| Compound | Space group | System | Theory | Result | observed |
|---|---|---|---|---|---|
| monoclinic ScGe2GaSeS4 | #8 | - | PBEsol | wavenumber of the lowest-lying optical phonon at the Brillouin zone centre (negative if imaginary) -96.95 1/cm | - |
| monoclinic Sc3In3Ga2N8 | #10 | under biaxial strain of +2.4% in the (010) plane | PBEsol | strain energy E_s 15.48 meV atom⁻¹; average of the two in-plane principal stresses (tension taken as positive) 8.827 GPa | - |
| BiBr3 | C2/m | +0.5% biaxial strain in the (001) plane | r2SCAN+rVV10 | maximum distance from Bi to its first-shell neighbors 2.880 Å; perpendicular strain ε_⊥ along the (001) normal -0.286 % | - |
| BaAgSi2P3 | P21/m | on the lattice of BaCuSi2P3 | HSEsol | computed direct band gap 2.199 eV | - |
| Lu2S2Te | Immm | on the lattice of Sc2S2Te | HSE06 | computed band gap 1.84 eV | - |
| orthorhombic FrLiMgTeSe | #20 | - | PBEsol | Hill shear modulus 11.49 GPa; Young's modulus (Voigt–Reuss–Hill average) 29.20 GPa; Poisson's ratio (Voigt–Reuss–Hill average) 0.271; longitudinal wave speed c_L in a polycrystal 2.708 km/s; aggregate shear-wave velocity V_S 1.518 km/s | - |
| B2 ScPt | - | - | PBEsol | B_0 153 GPa | - |
| TiMoSi3C5 | P3m1 | -1% biaxial strain in the (0001) plane | PET-OMat-S (machine-learned potential) | strain energy E_s 2.549 meV atom⁻¹; average of the two in-plane principal stresses (tension taken as positive) -3.576 GPa | - |
| rhombohedral In3GaAlAs5 | #160 | - | PBEsol | Hill shear modulus 30.33 GPa; Young's modulus (Voigt–Reuss–Hill average) 77.92 GPa; C11 104.9 GPa; C12 39.82 GPa; C13 33.83 GPa; C33 117.8 GPa | - |
| tetragonal SrGaInS4 | #125 | - | r2SCAN | static dielectric constant ε_0 11.0 | - |
| monoclinic Sn3S2Se4 | #8 | under biaxial strain of +1.5% in the (001) plane | PET-OMat-S+D3(BJ) (machine-learned potential) | strain energy E_s 2.169 meV atom⁻¹; average of the two in-plane principal stresses (tension taken as positive) 0.879 GPa | - |
| rhombohedral Pb4HgSTe4 | #160 | - | PET-OMAD-S (machine-learned potential) | wavenumber of the lowest-lying optical phonon at the Brillouin zone centre (negative if imaginary) 28.44 1/cm | - |
| Mg4ZnO5 | Immm | at 4 GPa | HSE06 | computed direct band gap 5.659 eV | - |
| tetragonal Ta5Rh | #123 | - | HSE06 | V/N 17.2 A^3/atom | - |
| hexagonal NbCo5 | #189 | at the lattice parameters of MnCo5 | r2SCAN | magnetic moment 1.05 Bohr magnetons per atom | - |
| hexagonal LiO | P63/mmc | +1.6% biaxial strain in the (0001) plane | HSE06 | computed band gap 4.29 eV | unstrained LiO (P63/mmc): optical gap 3.0 eV (powder, 295 K, UV/Vis diffuse reflectance) |